[r2SCAN+D3(BJ)] 1T-NbSe2 in P-3m1, +1.5% shear strain between [0001] and [11-20]: calculated energy band gap = 0.00 eV [observed: unstrained NbSe2 (P63/mmc): band gap = 0 eV (a metal, no gap)]